DFT results

[LDA] ordered GaP0.6As0.4 [R3m]: hole effective mass (harmonic mean over directions) = 0.116 mₑ
[PET-OMat-S (machine-learned potential)] rutile HfO2 [P4_2/mnm]: lowest optical phonon frequency at Γ (imaginary shown as negative) = 93.76 1/cm
[r²SCAN] NbMoGe2Si2 [F222], -2.25% uniaxial strain along [100]: lattice constant a = 4.679 Å, unit-cell edge length b = 8.695 Å, cell length c = 8.707 Å, density ρ = 7.318 g cm⁻³, mean nearest-neighbour (NN) spacing = 2.553 Å, d_min(Si–first shell) = 2.527 Å
[PBE] Hf5C2N3 [R-3m]: lattice constant a = 3.243 Å, cell length c = 39.63 Å, density ρ = 13.22 g cm⁻³, mean nearest-neighbour (NN) spacing = 2.276 Å
[PBE+D3(BJ)] Sn3GeS2Se6 [P-3m1], under biaxial strain of +1.6% in the (0001) plane: lattice constant a = 3.802 Å, cell length c = 23.23 Å, density ρ = 5.519 g cm⁻³, mean nearest-neighbour (NN) spacing = 2.674 Å, d_min(Se–first shell) = 2.634 Å, longest Se–neighbour distance in the first coordination sphere = 2.723 Å
[PBE] HfTa2Nb4N7 [Cm], under biaxial strain of +1% in the (001) plane: longest Ta–neighbour distance in the first coordination sphere = 2.245 Å, strain perpendicular to the (001) plane = -0.886 %
[PBE] ReMoO6 [P4/mmm] (remark: doubtful: it includes the strain energy of another functional's geometry): total energy with respect to the P4212-ordered phase = -6.678 meV/atom
[GLLB-SC] ordered Al0.5Ga0.5P [P3m1]: CBM effective mass = 0.33 mₑ
[WC] wurtzite CdTe [P63mc]: volume = 34.4 Å³/atom; vs experiment: CdTe (F-43m): volume = 34.01 Å³/atom (diffraction)
[PBE+U] V7MnO12F4 [Amm2]: largest on-site spin moment = 4.540 μB
[WC] MgCdB4H16 [Cmm2]: computed min. direct gap = 4.500 eV
[PBE] CdHg2ZnTe4 [Pmm2]: computed E_gap = 0.00 eV
[r²SCAN] ZrWO5 [I4mm]: density ρ = 4.297 g cm⁻³, mean nearest-neighbour (NN) spacing = 1.873 Å, lattice constant a = 5.318 Å, cell length c = 9.703 Å, ⟨d_NN⟩ (Zr site, 5-fold coordination) = 2.028 Å
[PBEsol] Sn2Si3CGe4 [R3m]: lattice constant a = 3.916 Å, cell length c = 48.89 Å, density ρ = 4.790 g cm⁻³, mean nearest-neighbour (NN) spacing = 2.370 Å, d_min(Si–first shell) = 2.305 Å, longest Si–neighbour distance in the first coordination sphere = 2.405 Å
[LDA] PtS2 [P-3m1], under biaxial strain of +2% in the (0001) plane: lowest optical phonon frequency at Γ (imaginary shown as negative) = 287.2 1/cm
[PBEsol] ordered Si0.5Ge2.5N4 [Pm], uniaxially strained by -0.75% along [001]: longest Ge–neighbour distance in the first coordination sphere = 1.870 Å, mean transverse normal strain = 0.227 %